When a (100) film of CaInN (about 11 Å thick (on the ordered crystal's own axes), with Tl for the outermost In) is calculated with PBEsol, the density of states within about 0.2 eV of the Fermi level is 0.189 states/eV per atom.
We ran optB88-vdW on Sr8RuIrO12 (strontium ruthenium iridium oxide) (R-3) (remark: doubtful: it includes the strain energy of another functional's geometry) and found that its formation energy is -2.76 eV per atom.
When the (10-11) surface of Co3Ge2 (cobalt germanide) (R-3m) (12.5 Å film) is calculated with PBEsol, the density of states within about 0.2 eV of the Fermi level is 1.175 states/eV per atom, the spin polarisation near the Fermi level is -37.83 % and the largest spin moment on one atom is 1.242 μB.
When the (0 1 0) surface of Ti2Ta4Nb intermetallic (P-1) (6.1 Å film) is calculated with HSE12s, the density of states within about 0.2 eV of the Fermi level is 0.888 states/eV per atom.
We ran PBEsol on the (010) surface of BaCuCrTe3 (P21/m) (10.5 Å film) and found that its magnetic moment is 0.50 μB per atom.
When Ga at the Nb position (GaNb) in Li3NbO4 (lithium niobium oxide) (I-43m) (1 in 4) is calculated with r²SCAN+D3(BJ), the substitution energy is 8.20 eV.
When Mo at the Ge position (MoGe) in Hf3Ge2 (hafnium germanide) (P4/mbm) (1 in 12) is calculated with PBEsol, the density of states within about 0.4 eV of the Fermi level is 0.658 states/eV per atom.
We ran PBEsol on the (0 0 1) surface of RhAl8 intermetallic (I4/mmm) (7.9 Å film) and found that its surface energy is 1.21 J/m².
When the (010) surface of Sr3InAlSi2 (Imm2) (11.9 Å film) is calculated with PBEsol, the work function is 3.31 eV.
We ran TM on the (1 0 0) surface of BaAu2InSn intermetallic (I-4m2) (4.6 Å film) (remark: doubtful: it includes the strain energy of another functional's geometry) and found that its surface energy is 0.83 J/m².
When the (111) surface of alpha′-Ag3In (Pm-3m) (9.6 Å film) is calculated with PBEsol, the surface energy is 0.82 J/m².
We ran HSE06 on the (1 0 0) Zn4O3S surface (I-42m) (11.9 Å film) and found that its theoretical smallest direct gap is 1.161 eV.
We ran LDA on the (1 0 1) surface of CoIn2 intermetallic (I4/mcm) (8.4 Å film) (remark: doubtful: it includes the strain energy of another functional's geometry) and found that its surface energy is 1.11 J/m².
We ran HSE06 on Ge at the As position (GeAs) (site 4 of 4) in BiAs2S4 (P1) (1 in 8) and found that its theoretical widest gap near the Fermi level is 0.935 eV and its theoretical gap between filled and empty levels is 0.000 eV.
We ran PBEsol on a neutral Sb vacancy (site 1 of 3) in MgLa2Ni3Sb4 (P-4m2) (30-atom cell) and found that its density of states within about 0.4 eV of the Fermi level is 0.417 states/eV per atom.
We ran r²SCAN+SOC on Pt at the Au position (PtAu) (site 2 of 2) in Au3O4 (gold oxide) (P2_1/c) (1 in 12) and found that its density of states within about 0.4 eV of the Fermi level is 0.339 states/eV per atom.
We ran HSE06 on the (100) surface of PtAl3 (Pnma) (13.7 Å film) (remark: doubtful: it includes the strain energy of another functional's geometry) and found that its surface energy is 1.67 J/m².
We ran PBEsol on the (0 0 1) surface of SnO2 (tin oxide) (Pnma) (16.9 Å film) and found that its surface energy is 0.77 J/m².
When Sc2SiTe (R-3m) is calculated with PBEsol, the density of states within about 0.4 eV of the Fermi level is 0.274 states/eV per atom.
We ran PBEsol on As substituting for O in delafossite CuAlO2 (R-3m) (1 in 14) and found that its net spin moment of the cell is 1 μB and its largest spin moment on one atom is 0.196 μB.
We ran SOGGA on chalcopyrite CuAlTe2 and found that its theoretical widest gap near the Fermi level is 1.196 eV and its theoretical gap between filled and empty levels is 1.196 eV. Measurements on CuAlTe2 (I-42d) find a band gap of 2.06 eV.
We ran r2SCAN on the (1 1 0) surface of Mg3HfAu4 intermetallic (P4/mmm) (6.9 Å film) and found that its surface energy is 1.09 J/m².
We ran BEEF-vdW on the (1 0 0) surface of Co3Al2B2 (cobalt aluminum boride) (Cmmm) (4.4 Å film) and found that its magnetic moment is 0.26 μB per atom.
When a (110)-cut slab of ScPt2In intermetallic (about 7 Å thick, with Cd for the outermost In) is calculated with HSE06, the density of states within about 0.2 eV of the Fermi level is 0.285 states/eV per atom.